Simulation summary

Fe7SnN2 (space group P4/mmm, tetragonal)
functional: r2SCAN meta-GGA
maximum local moment m_max: 3.13 μ_B
magnetization: 1.81 T
magnitude of the spin polarization at the Fermi level: 71 %

LaNb7O12 (space group P21/c, monoclinic), (011) face
functional: r2SCAN meta-GGA
surface energy: 1.29 J m⁻²

AgMg2GaTe4 (space group I-42m)
functional: r2SCAN+rVV10
enthalpy of formation: -0.65 eV atom⁻¹

L12 Fe3Ga (space group Pm-3m, cubic), double counting: fixed, bands: pbesol, kelvin: 600
functional: PBEsol+DMFT at 600 K with a fixed double counting
proportion of states on the magnetic ions at the poorer edge of the DMFT band gap, defined as 0 if the gap is absent or set by a broad band: 0.00 %
average long-lived magnetic moment of the Fe atoms from DMFT: 1.75 μ_B

InGaN2 (space group I-42d, tetragonal), (110) face
functional: r2SCAN+rVV10
surface energy: 1.94 J m⁻²

MnNiSi2 (space group P21, monoclinic)
functional: the RPA on formation and cohesion (on r2SCAN's orbitals)
cohesive energy E_coh from ACFDT-RPA: 4.24 eV atom⁻¹

Cs3HSe2O8 (space group C2/m, monoclinic)
functional: r2SCAN meta-GGA
compression modulus: 22 GPa

Zn2CrN3 (space group Cmc21, orthorhombic), (110) face
functional: r2SCAN meta-GGA
work function Φ: 4.90 eV

Mn5Ga3Ge2 (space group Cmcm)
functional: r2SCAN meta-GGA
compression modulus: 62 GPa

Ba2CuF6 (space group Cmce, orthorhombic)
functional: r2SCAN+U
shear modulus μ: 24 GPa
modulus of elasticity: 63 GPa

SrZn(CO3)2 (space group R-3, rhombohedral)
functional: HSE06 hybrid DFT
HSE06 bulk modulus: 91 GPa
G_HSE06: 33 GPa
HSE06 Young's modulus: 87 GPa

Li2CN2 (space group I4/mmm, tetragonal)
functional: derived from diffusion Monte Carlo on cohesion (with LDA's fixed nodes) and from the RPA on formation and cohesion (on r2SCAN's orbitals)
RPA underbinding in the cohesive energy: 0.23 eV atom⁻¹

ullmannite-type PdSbS, (100) face
functional: r2SCAN meta-GGA
work function Φ: 4.93 eV

Ag6ZnAl (space group P-6m2), compare: mixture
functional: DFT (PBEsol)
volume V from the PBE functional revised for solids (PBEsol): 16.07 Å^3/atom
formation energy calculated with the PBEsol functional: -0.070 eV atom⁻¹

Ac3SnI3 (space group I4132), compare: elements
functional: DFT (PBEsol)
volume V from the PBE functional revised for solids (PBEsol): 41.29 Å^3/atom
formation energy calculated with the PBEsol functional: -1.167 eV atom⁻¹

FeIr3 (space group Pm-3m, cubic)
functional: r2SCAN+DMFT at 600 K with a fixed double counting
proportion of states on the magnetic ions at the poorer edge of the DMFT band gap, defined as 0 if the gap is absent or set by a broad band: 0.00 %

KWSbO6 (space group Ima2, orthorhombic), (110) face
functional: r2SCAN meta-GGA
remark: may be polar
surface energy: 1.08 J m⁻²

Tl2TeS3 (space group Pnma, orthorhombic)
functional: r2SCAN+rVV10
shear modulus μ: 9 GPa
modulus of elasticity: 25 GPa

cotunnite-type BaBrCl
functional: r2SCAN+rVV10
volume: 32.3 Å^3/atom

Mg3BN3 (space group P63/mmc, hexagonal)
functional: DFT (PBEsol)
compression modulus: 104 GPa

A15 Mo3Sn (space group Pm-3n, cubic)
functional: r2SCAN meta-GGA
magnetic moment per atom: 0.00 μB/atom

BaIn2Te2S2 (space group C2, monoclinic)
functional: r2SCAN+rVV10
calculated min. direct gap: 2.28 eV

TiOsGe (space group Ima2, orthorhombic)
functional: r2SCAN+DMFT at 600 K with a fixed double counting, paramagnetic
band gap of the paramagnetic state from DMFT: 0.0 eV
effective mass enhancement from dynamical mean-field theory: 1.07
instantaneous local moment (DFT+DMFT): 1.557 μ_B
DMFT local moment m_loc on long timescales: 0.09 μ_B

CoRu3 (space group P-6m2, hexagonal)
functional: r2SCAN meta-GGA
enthalpy of formation: 0.11 eV atom⁻¹

Mg3NbRh4 (space group Pmmm, orthorhombic)
functional: r2SCAN meta-GGA
mass per unit volume: 7.91 g/cm^3
energy relative to the most stable decomposition products: 34 meV/atom
cohesion energy: 4.75 eV atom⁻¹
electronic DOS g(EF): 0.38 per eV per atom

Y2Co3Al9 (space group Cmcm, orthorhombic), (310) face, spin-paired calculation
functional: r2SCAN meta-GGA
work function Φ: 3.42 eV

HoFe2Al (space group Pmma, orthorhombic)
functional: r2SCAN meta-GGA
enthalpy of formation: -0.25 eV atom⁻¹

Sc2GeN (space group P63/mmc), (10-10) surface
functional: r2SCAN+rVV10
surface energy: 1.47 J m⁻²

Tb3Cu4Sn4 (space group Immm, orthorhombic), (001) face
functional: r2SCAN+rVV10
surface energy: 1.52 J m⁻²

zircon-type ScVO4 (space group I41/amd, tetragonal)
functional: r2SCAN meta-GGA
volume: 11.7 Å^3/atom
experiment: volume 11.79 Å³/atom (296 K, diffraction)

Zn4BeS5 (space group I-4m2)
functional: r2SCAN+rVV10
compression modulus: 85 GPa

NiV2Te2O10 (space group P-1, triclinic)
functional: r2SCAN+DMFT at 600 K
proportion of states on the magnetic ions at the poorer edge of the DMFT band gap, defined as 0 if the gap is absent or set by a broad band: 1 %